DFT results

Within DFT (LDA), a (100)-oriented film of ordered GaAs0.4Sb0.6 (t_film ≈ 8 Å, surface ∥ parent {110}_cubic, outermost As → P) is found to have an ionisation energy of 5.0 eV.
Within HSE06@PBE, wurtzite zinc selenide(11-20) surface (4.0 Å slab) is found to have an ionisation energy of 6.8 eV. As measured, ZnSe (phase not stated) has an ionisation energy of 6.82 eV (photothreshold).
Within r2SCAN+D3(BJ), a two-dimensional crystal of 1T-hafnium disulfide [P-3m1, trigonal] (4-layer-thick film) is found to have an ionisation energy of 6.7 eV.
Within DFT-PBEsol, lanthanum tantalate(100) surface [I-4m2, tetragonal] (4.0 Å slab) is found to have an ionisation energy of 6.6 eV.
Within PBE+D3(BJ), the (110) surface of zinc-blende CdSe [F-43m] (8.8 Å film) is found to have an ionisation energy of 5.7 eV. Experiment gives CdSe (wurtzite, P63mc) an ionisation energy of 6.62 eV ((110) face, photothreshold).
ordered CdS0.5Se0.5(11-20) surface [P3m1, trigonal] (8.4 Å slab) was studied in HSE06@PBE, where its ionisation energy equals 6.6 eV.
GeSi2N4(010) surface [P2_1/m, monoclinic] (4.5 Å slab) was studied in DFT-PBEsol, where its ionisation energy equals 6.0 eV.
Within HSE03, the (100) surface of Zn5S2Se2Te [Imm2] (6.0 Å film) is found to have an ionisation energy of 5.6 eV.
Within DFT-PBE, the (100) face of strontium hafnium titanium oxide (Sr2HfTiO6) [I4/m, tetragonal] (8.4 Å slab) is found to have an ionisation energy of 5.9 eV.
The (010) surface of SiO2 [Pna21] (7.1 Å film) was studied in DFT-PBE, where its ionisation energy equals 8.1 eV. Experiment gives SiO2 (amorphous) an ionisation energy of 9.4 eV.
rhodium(III) oxide(0001) surface [R-3c, rhombohedral] (9.3 Å slab) was studied in DFT (LDA), where its ionisation energy equals 5.1 eV.
A two-dimensional crystal of W2Mo2Se7Te [Pm, monoclinic] (2-layer-thick film) was studied in DFT (LDA) (remark: doubtful), where its ionisation energy equals 5.3 eV.
AgPS3(010) surface [C2/m, monoclinic] (13.5 Å slab) was studied in DFT-PBEsol, where its ionisation energy equals 5.4 eV.
Within PBE+D3(BJ), a two-dimensional crystal of ZrTiN2Cl2 [P2/m, monoclinic] (2-layer-thick film) is found to have an ionisation energy of 6.6 eV.
Within HSE06+D3(BJ), In3NP2(11-20) surface [P3m1, trigonal] (7.9 Å slab) is found to have an ionisation energy of 5.7 eV.
Within PBEsol+D3, ordered MgSe0.4Te0.6(100) surface [C2/m, monoclinic] (13.7 Å slab) is found to have an ionisation energy of 5.2 eV.
Within HSE06@PBE, ordered Si0.5Ge0.5(10-10) surface [P6_3mc, hexagonal] (slab thickness 10.2 Å, H-passivated) is found to have an ionisation energy of 4.7 eV.
Within DFT-PBEsol, Si3CGe2(100) surface [Imm2, orthorhombic] (9.0 Å slab) is found to have an ionisation energy of 4.9 eV.
Within DFT-HSE06, calcium carbide(001) surface [I4/mmm, tetragonal] (15.8 Å slab) is found to have an ionisation energy of 7.0 eV.
Within DFT-r2SCAN, gallium phosphate(100) surface [I-4, tetragonal] (7.4 Å slab) is found to have an ionisation energy of 9.0 eV.
Within DFT-PBEsol, Cd3F2Br4(100) surface [I4/mmm, tetragonal] (15.8 Å slab) is found to have an ionisation energy of 7.1 eV.
Within PBE+D3, the (11-20) surface of NaLuS2 [R-3m] (7.6 Å film) is found to have an ionisation energy of 4.9 eV.
Within DFT (LDA), a two-dimensional crystal of MnSb2F12 [P-1, triclinic] (1-layer-thick film) is found to have an ionisation energy of 8.5 eV.
Within PBE0@PBE, a two-dimensional crystal of beta-indium monoselenide [P6_3/mmc, hexagonal] (1-layer-thick film) is found to have an ionisation energy of 6.8 eV.
Within DFT-HSE06, cubic scandium nitride(001) surface (4.5 Å slab) is found to have an ionisation energy of 3.9 eV.
Within HSE06@PBE, a two-dimensional crystal of 4H-tin disulfide (2-layer-thick film) is found to have an ionisation energy of 7.3 eV. As measured, SnS2 (P-3m1) has an ionisation energy of 6.44 eV (single crystal, 300 K, slight surface contamination, possible band bending, XPS).
The (010) surface of SnGeN2 [Ima2] (11.5 Å film) was studied in HSE06+D3(BJ), where its ionisation energy equals 4.8 eV.
Within HSE06@PBE, InAlPSb(11-20) surface [R3m, rhombohedral] (8.6 Å slab) is found to have an ionisation energy of 5.4 eV.
A two-dimensional crystal of HfTiN2Cl2 [P2_1/m, monoclinic] (2-layer-thick film) was studied in vdW-DF-cx, where its ionisation energy equals 6.4 eV.
Within DFT-PBE, the (10-10) face of potassium hexafluoroplatinate(IV) [P-3m1, trigonal] (5.1 Å slab) is found to have an ionisation energy of 5.6 eV.
A sheet of rhombohedral Sb2Se3 [R-3m] (3 layers) was studied in PBE+D4, where its ionisation energy equals 5.1 eV. In the lab, Sb2Se3 (orthorhombic, Pbnm setting, Pnma) shows an ionisation energy of 5.13 eV ((100) face, XPS valence band edge and secondary electron cut-off).
Within DFT-PBE, a (11-20)-oriented film of ordered Cs0.5Rb0.5I (t_film ≈ 11 Å, surface ∥ parent {110}_cubic, outermost Rb → Na) is found to have an ionisation energy of 5.4 eV.